Computed values

P1 Rh1 Y1 (space group Pnma, #62) / BEEF-vdW / energy of formation: -1.24 eV per atom
Pb2OF2 (space group Ibam) / r2SCAN+rVV10 / net moment: 0.00 μB per atom
AgInTe2 (space group I-42d) / hybrid DFT (HSE06) / computed least direct gap: 0.95 eV [experiment: smallest direct gap = 1.12 eV (300 K, absorption)]
pyrite-type MgSe2 (space group Pa-3) / r2SCAN+rVV10 / energy of formation: -1.00 eV per atom
NaBeBO3 (space group P63/m) / DFT (r2SCAN) / density: 2.50 g/cm³ / energy above competing phases: 33 meV/atom / cohesive energy: 5.86 eV/atom
Br6 Ge1 Sn2 (space group R-3m, #166) / r2SCAN+rVV10 / net moment: 0.00 μB per atom
Ge1 P2 Pd3 Sr3 (space group P-62m, #189) / DFT (r2SCAN) / volume: 22.7 Å³ per atom
C2 K2 Pd1 (space group P-3m1, #164) / r2SCAN+rVV10 with independent particles and HSE06's gap, where absorption reaches 1 per μm (remark: by direct transitions alone, 0.03 eV above the indirect gap) / photon energy at which absorption reaches 1 per μm: 2.32 eV
LaRuGeH (space group P4/nmm) / DFT (r2SCAN) / energy of formation: -0.76 eV per atom
zinc-blende indium(III) antimonide (space group F-43m, #216) / r2SCAN+rVV10 / computed band gap: 0.11 eV [experiment: band gap = 0.18 eV (cubic, 300 K)]
Na3F2 (space group P-3m1) / DFT-PBE / energy of formation: -2.11 eV per atom
rosiaite-type lead metaantimonate, temperature: 300, carriers: holes, doping: 19 / r2SCAN's bands with HSE06's correction to the gap (with spin-orbit coupling) / computed band gap with spin-orbit coupling: 3.23 eV [experiment: optical gap = 3.54 eV (taking the edge as indirect, at an unstated temperature, by diffuse reflectance, on a powder)]